Computed values

According to DFT (PBE), NiCuSnBi [Pmm2] has a ρ of 9.461 g/cm3, an average nearest-neighbour interatomic distance of 2.603 Å, a lattice constant a of 4.183 Å, a unit cell dimension b of 5.196 Å, a c of 7.267 Å and a ⟨dNN⟩ (Ni site, 8-fold coordination) of 2.668 Å. According to DFT (r2SCAN), CoS2 [Pa-3] has an average DOS within approximately ±0.4 eV of the Fermi level of 0.334 states/eV per atom, an electron spin polarization in an energy window around EF of 91.26 % and a largest atomic spin magnetic moment of 0.941 Bohr magnetons. Experimentally, CoS2 (Pa-3) has an ordered moment of 0.9 μB (pyrite type, for Co, neutron diffraction and NMR). At the MACE-MPA-0 (machine-learned potential) level, In2GaYN4 [Pm] (remark: without LO-TO splitting) shows a highest Γ-point phonon frequency of 566 cm^-1. According to DFT (r2SCAN), L12-ordered CuAu3 has a volume of 16.1 Å³/atom. Experimentally, it has a volume of 15.58 Å³/atom (diffraction). At the rev-vdW-DF2 level, Mn2Ge2Se3Te [Pm] shows a volume of 22.2 Å³/atom. At the DFT (PBEsol) level, HfZr3S8 [I-42m] (remark: doubtful: it includes the strain energy of another functional's geometry) shows a ΔEf of -1.39 eV per atom. According to DFT (PBEsol), TiWC2 [P4/mmm] has an average DOS within approximately ±0.2 eV of the Fermi level of 0.368 states/eV per atom, a mean Fermi velocity ⟨vF⟩ of 7.129 10⁵ m/s, a G_VRH of 233.2 GPa, a modulus of elasticity (Hill average) of 569.0 GPa, a C11 of 632.4 GPa and a C12 of 256.0 GPa. At the DFT (r2SCAN) level, TaNbN2 [P-6] shows a volume of 11.5 Å³/atom. At the GW (G₀W₀@PBE) level, Ti2SnO6 [C222] shows a calculated band gap Eg of 5.54 eV. According to DFT (PBE), MgZn2Te3 [P3m1] has a ΔEf of -0.58 eV per atom. At the DFT-LDA level, Ag2GaAlS4 [Aem2] (remark: doubtful: it includes the strain energy of another functional's geometry) shows a relative energy vs. I-4 ordering of 59.96 meV per atom. According to vdW-DF, NiPtAg2Cu4 [P4/mmm] has an average DOS within approximately ±0.4 eV of the Fermi level of 0.393 states/eV per atom. According to DFT (PBEsol), thallium indium disulfide-II ([0001]–[11-20] shear strain: +6.75%) has a frequency of the lowest Γ-point optical mode (negative values denote imaginary frequencies) of 23.59 cm^-1. According to DFT (PBE), PbGe2SiO8 [C2] has a frequency of the lowest Γ-point optical mode (negative values denote imaginary frequencies) of 67.00 cm^-1. According to PET-OMAD-S (machine-learned potential), MoAlN2 [P4/mmm] (remark: without LO-TO splitting) has a highest Γ-point phonon frequency of 567 cm^-1. At the r2SCAN+D3(BJ) level, ZrTiSe4 [P2/m] (-1.2% biaxial strain parallel to (100)) shows a lattice constant a of 6.122 Å, a unit cell dimension b of 3.627 Å, a c of 6.284 Å, a ρ of 5.415 g/cm3, an average nearest-neighbour interatomic distance of 2.582 Å and a shortest Zr–neighbor distance in the first coordination shell of 2.657 Å. According to DFT (PBE), InGa4N5 [I-4] (remark: doubtful: it includes the strain energy of another functional's geometry) has a ΔEf of -0.25 eV per atom. According to r2SCAN+rVV10, boron nitride [P-6m2] (+0.8% biaxial strain parallel to (0001)) has a calculated min. direct gap of 4.996 eV. Measurements on BN (hexagonal layered, P63/mmc) find a smallest direct gap of 6.36 eV (film, 300 K, photocurrent excitation spectroscopy). At the PBE+D3(BJ) level, Re4S3Se5 [Cm] shows a ΔEf of -0.31 eV per atom. At the DFT (r2SCAN) level, Ir2GaPb [P-6m2] (remark: doubtful) shows an average DOS within approximately ±0.2 eV of the Fermi level of 0.396 states/eV per atom. According to DFT (PBE), InAl3O6 [Cm] has a ρ of 4.450 g/cm3, an average nearest-neighbour interatomic distance of 1.834 Å, a lattice constant a of 12.40 Å, a unit cell dimension b of 3.070 Å, a c of 5.865 Å and a conventional unit cell angle β of 102.8 deg. According to MACE-MPA-0 (machine-learned potential), Ti2HfC3 [I4/mmm] has a ΔEf of -0.88 eV per atom. At the DFT (PBE) level, HfTiSe4 [P-4m2] shows a ΔEf of -0.87 eV per atom. At the DFT-LDA level, Fe2Co4InAl [R-3m] (+3.6% biaxial strain in the (0001) plane, other dimensions held) shows a magnetic moment of 1.30 μ_B/atom.